Simulation summary

H6RbRuY (space group F-43m, no. 216) / RPA@r2SCAN / ΔHf: -0.3 eV/atom
CoPdSi2 (space group Pmc2_1, no. 26), with the lattice vectors of IrPdSi2 / r2SCAN+rVV10 / DOS within ~0.2 eV of EF: 0.273 states/eV per atom
P2Si2TaV (space group P4mm, no. 99) / r²SCAN / V/N: 14 Å^3/atom
AuAlI4 (space group I-4) / r²SCAN / V/N: 40 Å^3/atom
CuGa4InS8 (space group P-42m, no. 111) / GGA-PBEsol (remark: doubtful) / harmonic average of the effective mass of holes over crystal directions: 1.269 m_0
Ge2Pd3Ru3Si (space group P-6, no. 174) / MS-PBEl (remark: doubtful: it includes the strain energy of another functional's geometry) / ΔHf: -0.3 eV/atom
MnPbPd2 (space group Fm-3m, no. 225), +2.4% equibiaxial strain in (001) / GGA-PBEsol / net spin moment: 1.0 μ_B/atom
ordered SnS0.2Te0.8 (space group C2/m, no. 12) / GGA-PBEsol / ΔHf: -0.3 eV/atom
AlFe (space group Imma, no. 74), +3% equibiaxial strain in (001) / HSE (remark: doubtful: it relaxed to a cell whose proportions differ from the given one's by over 8%) / DOS within ~0.2 eV of EF: 0.307 states/eV per atom / electron spin polarization in an energy window around EF: -47.21 % / highest spin moment of any atom: 2.890 μB / elastic strain energy: 13.57 meV atom⁻¹ / direction-averaged in-plane stress σip (positive for tension): 5.208 GPa [expt.: unstrained AlFe (Pm-3m): ordered moment 0 μB (for Fe)]
Br2ClRb3 (space group P-3m1, no. 164) / WC / harmonic average of the effective mass of holes over crystal directions: 1.909 m_0
Mo3TaTi2 (space group P4/mmm, no. 123) / TPSS / V/N: 16 Å^3/atom
GeSi2 (space group I4_1/amd, no. 141), pressure: 1.5 GPa / r²SCAN / V/N: 21 Å^3/atom
ordered In0.5Al0.25Ga0.25S0.5Te0.5 (space group Pm, no. 6) / HSE (remark: doubtful: it includes the strain energy of another functional's geometry) / mixing energy relative to InGaSTe and InAlSTe in the Pm structure: 26.95 meV atom⁻¹
RuTa5 (space group C2/m, no. 12), +1.5% uniaxial deformation along [010] / HSE / calculated band gap: 0.0 eV
AuIn3 (space group Pmm2, no. 25) / GGA-PBEsol / minimum optical phonon frequency ω_min at the Γ point (imaginary modes negative): 10.66 cm^-1
BrCaClO2Sr2 (space group I4mm, no. 107) / r²SCAN / calculated direct band gap: 3.877 eV
BaTe (space group R3m) / HSE / calculated band gap: 2.4 eV
AgO3Ta (space group R-3c, no. 167) / MACE-MPA-0 (machine-learned potential) / ΔHf: -2.2 eV/atom
Se6TaTiZr (space group P3m1, no. 156), +0.75% equibiaxial strain in (0001) / SCAN / DOS within ~0.2 eV of EF: 0.370 states/eV per atom
MoNbTiZn (space group P4mm, no. 99) / HSE (remark: without LO-TO splitting) / highest-frequency Γ mode without LO–TO splitting: 281 cm^-1
wurtzite CdS / PET-MAD-S 1.6+D3(BJ) (machine-learned potential) / V/N: 25 Å^3/atom [expt.: volume 25.12 Å³/atom (diffraction)]
AlCHf2 (space group R3m, no. 160) / r²SCAN / DOS within ~0.2 eV of EF: 0.273 states/eV per atom / mean Fermi velocity ⟨vF⟩: 5.741 10⁵ m/s
Bi2BrLaO4 (space group P4/mmm, no. 123), +1.6% uniaxial deformation along [100] / r²SCAN / unit cell dimension c: 9.371 Å / D_calc: 7.791 g/cm³ / mean NN distance: 2.443 Å / smallest first-neighbour distance of bismuth: 2.245 Å / largest Bi–ligand distance in the first coordination shell: 2.269 Å / mean ε_trans: -0.513 %
Cl6MgSn (space group R-3, no. 148) / HSE / calculated band gap: 3.7 eV